Computed values

When Ba2BiFeS5 (Pnma) is calculated with DFT-LDA, the average volume per atom is 24.0 Å³ per atom. Experiment gives it a volume of 26.52 Å³/atom (293 K, diffraction). When hcp Zn (P63/mmc) is calculated with vdW-DF3-opt2, the average volume per atom is 15.0 Å³ per atom. Experimentally, it has a volume of 15.21 Å³/atom (diffraction). When CsGdTe3Zn (Cmcm, orthorhombic) is calculated with DFT (PBE), the average volume per atom is 38.3 Å³ per atom. Measurements on it find a volume of 35.98 Å³/atom (153 K, diffraction). When half-Heusler MnPtSn is calculated with HSE06 hybrid DFT, the average volume per atom is 20.4 Å³ per atom. As measured, MnPtSn (F-43m) has a volume of 20.47 Å³/atom (diffraction).